monoclinic ordered BaZr0.5Ti0.5O3 (Cm), neutral vacancy on the O sublattice (next to 1 Ti), supercell size: 30 atoms
functional: PBE+U
net spin magnetization integrated over the cell: 1.983 μ_B
largest single-site spin moment (m_max): 0.479 μ_B

Cr2GaC MAX phase (P63/mmc), (11-20) facet, film thickness 4.3 Å
functional: PBEsol
remark: doubtful
nearest-neighbor distance averaged over all atoms: 2.045 Å
film thickness measured between the outermost atomic centers: 3.068 Å
shortest interatomic distance: 1.845 Å

orthorhombic Y2STe2 (Amm2)
functional: LDA
volume per atom: 32.0 Å³/atom

Ti2CuAl (Cmmm), neutral Cu vacancy, 32-atom cell, from the pure elements
functional: PET-OMat-S (machine-learned potential)
ΔEf: 1.71 eV

ZnSnN2 (P-6m2), (11-20) surface, 3.7 Å film
functional: PBE
density of states within about 0.2 eV of the Fermi energy: 0.234 states/eV per atom

trigonal CSi2 (P3m1), neutral vacancy on the C sublattice (site 1 of 2), supercell size: 24 atoms
functional: PBE
remark: doubtful: the cells may differ in a second way, such as a distortion that only some of them made, so their differences needn't come from the stated change
density of states within about 0.4 eV of the Fermi energy: 0.125 states/eV per atom

TiCoNi2Si2 (Pmc21), (010) surface, 6.8 Å film
functional: LDA
E_vac − EF: 4.30 eV

orthorhombic HfSnO4 (Cmmm), (100) facet, film thickness 16.9 Å
functional: LDA
ionisation energy: 7.67 eV

tetragonal Li3Cl2I (I4/mmm), (110) facet, film thickness 11.0 Å
functional: r2SCAN
remark: doubtful
nearest-neighbor distance averaged over all atoms: 2.522 Å
shortest interatomic distance: 2.369 Å

orthorhombic BN (Fmm2), neutral vacancy on the B sublattice, 24-atom supercell at +0.75% equibiaxial strain parallel to (010), B-rich growth conditions
functional: LDA
remark: doubtful: it includes the strain energy of another functional's geometry
ΔEf: 10.39 eV

trigonal GaAl2Sb3 (P3m1), (11-20) facet, film thickness 4.3 Å
functional: HSE06
EA: 3.50 eV

tetragonal ordered Ge2.5Si0.5N4 (I-4), Bi atom occupying a Ge lattice site (site 2 of 2), 10% Bi doping
functional: HSE06
computed widest DOS gap near the Fermi level EF: 0.677 eV
computed gap between the highest occupied and lowest unoccupied levels: 0.426 eV
net spin magnetization integrated over the cell: 0.995 μ_B
largest single-site spin moment (m_max): 0.152 μ_B

cubic KTaO3, N atom occupying an O lattice site, 4.17% N doping
functional: PBEsol
net spin magnetization integrated over the cell: 1 μ_B
largest single-site spin moment (m_max): 0.499 μ_B

orthorhombic ordered In0.25Ga0.5Al0.25Sb (Pmm2), neutral vacancy on the Ga sublattice (site 2 of 2), 32-atom supercell at -1.6% (001) epitaxial strain, {001} in tetragonal indexing
functional: PBEsol
average outward breathing displacement of the defect's nearest neighbours: -0.397 Å
greatest distance moved by any host atom: 0.478 Å

orthorhombic TiO2 (Pnma), (001) facet, film thickness 18.1 Å
functional: rSCAN
remark: doubtful: it includes the strain energy of another functional's geometry
surface formation energy: 0.82 J m⁻²
measured: TiO2 (rutile, P42/mnm): mean surface energy = 2.2 J/m² (surface enthalpy)

tetragonal ordered ZnSe0.5S0.5 (P-4m2), neutral S-on-Se antisite defect, 32-atom simulation cell, with respect to the elemental phases
functional: PBE+D3(BJ)
remark: doubtful: it includes the strain energy of another functional's geometry
ΔEf: -0.44 eV

NaO3Br (P213)
functional: MACE-MPA-0 (machine-learned potential)
volume per atom: 16.0 Å³/atom
measured: volume = 15.09 Å³/atom (diffraction)

Zr2N (P42/mnm), O substituting for N, 25% O
functional: LDA
density of states within about 0.4 eV of the Fermi energy: 0.505 states/eV per atom

L12-ordered Fe3Pt, (111) facet, film thickness 6.4 Å
functional: WC
density of states within about 0.2 eV of the Fermi energy: 1.311 states/eV per atom
spin polarisation of the electronic states near the Fermi level: -61.75 %
largest single-site spin moment (m_max): 2.817 μ_B

monoclinic Ba3CdF8 (Pm), neutral vacancy on the F sublattice (site 6 of 8), supercell size: 24 atoms
functional: PW91
remark: doubtful
net spin magnetization integrated over the cell: 0.226 μ_B
largest single-site spin moment (m_max): 0.029 μ_B

InGa (Pm-3m), neutral In-on-Ga antisite, 32-atom cell
functional: r2SCAN
remark: doubtful
density of states within about 0.4 eV of the Fermi energy: 0.465 states/eV per atom

NaFeO2 (P41212)
functional: r2SCAN
largest single-site spin moment (m_max): 3.787 μ_B
measured: NaFeO2 (β, Pna21): ordered moment = 4.2 μB (for Fe, 290 K)

hexagonal Na3Sb (P63/mmc), Pb atom occupying a Na lattice site (11-fold site), 1 of 18 replaced
functional: RPBE
net spin magnetization integrated over the cell: 1 μ_B
largest single-site spin moment (m_max): 0.121 μ_B

trigonal Mg3Zn3Te5Se (P31m)
functional: PBEsol
me*: 0.11 m_0

trigonal In2AlP3 (P3m1), Hg atom occupying an In lattice site (site 2 of 2), 12.5% Hg doping
functional: PBE0
remark: doubtful
computed widest DOS gap near the Fermi level EF: 1.604 eV
net spin magnetization integrated over the cell: 0.000 μ_B
largest single-site spin moment (m_max): 0.000 μ_B

La2Au6SnSiAl2 (C2/m)
functional: PET-OMAD-S (machine-learned potential)
volume per atom: 19.9 Å³/atom

ZnSnAsP (Cc), (010) surface, 4.1 Å film
functional: PBEsol
EA: 4.28 eV

hexagonal CdS (P63mc), (10-10) facet, film thickness 3.6 Å
functional: PBEsol
EA: 4.03 eV
measured: CdS (wurtzite, P63mc): electron affinity = 4.73 eV

trigonal HfZr2CN2 (P3m1), vanadium atom occupying a Hf lattice site, 1 of 4 replaced
functional: PBE
substitutional energy: 1.94 eV

ordered In0.5Ga0.5S0.5Se0.5, Te atom occupying a Se lattice site in a sheet, 1 of 9 replaced
functional: BLYP
remark: doubtful
ionisation energy: 5.66 eV

tetragonal ordered GaSb0.5P0.5 (P-4m2)
functional: PBE0@PBE
computed bandgap energy: 1.36 eV

trigonal Mg2HgZn3S6 (P3m1), In atom occupying a Zn lattice site (site 2 of 3), 1 of 9 replaced
functional: PBEsol
substitutional energy: 1.31 eV